The (110) surface of Ta5W4 (I4/mmm) (20.5 Å film) was studied in GGA-PBEsol, where its electron work function equals 4.87 eV.
Within GGA-PBEsol, the (11-20) surface of WMoGe2 (P-6m2) (7.9 Å film) is found to have an electron work function of 4.47 eV.
A slab model of the (110) surface of GeNiTi (≈8-Å-thick layer with the outermost Ge substituted by Sn, indices in the ordered crystal's lattice basis) was studied in rMS-RPBEl, where its electron work function equals 4.39 eV.
The (100) surface of Ru2Rh3Pt4 (C2/m) (5.5 Å film) was studied in GGA-PBEsol, where its electron work function equals 5.05 eV.
Within r²SCAN, a (001)-oriented surface of monoclinic FePSe (P21/c) (7.9 Å thick film) is found to have an electron work function of 4.93 eV.
Within r2SCAN+rVV10, the (111) surface of Pd (Fm-3m) (17.9 Å film) is found to have an electron work function of 5.33 eV. When the (111) surface of Pd (Fm-3m) is measured, the work function is 5.55 eV ((111) face).
Within r2SCAN+D3(BJ), a two-dimensional crystal of hexagonal PtTe2 (platinum ditelluride) (P63mc) (4 layers thick) (remark: doubtful) is found to have an electron work function of 4.37 eV. Experimentally, PtTe2 (1T, P-3m1) has a work function of 4.65 eV (single crystal, (001) face, ultraviolet photoelectron spectroscopy).
Within r²SCAN, a (001)-oriented surface of orthorhombic NTi2Zn (Cmcm) (4.1 Å thick film) is found to have an electron work function of 3.68 eV.
Within LDA, a (100)-oriented surface of tetragonal Mg2Pd (I4/mcm) (12.6 Å thick film) is found to have an electron work function of 3.56 eV.
A (100)-oriented surface of tetragonal AlFe2Zn (I-4m2) (7.2 Å thick film) was studied in mBEEF, where its electron work function equals 4.51 eV.
Within GGA-PBEsol, the (110) surface of Hf5RuRh4 (P4/mmm) (4.6 Å film) is found to have an electron work function of 3.98 eV.
Within vdW-DF3-opt1, the (100) surface of HfPd2Cu (I4/mmm) (9.8 Å film) is found to have an electron work function of 4.53 eV.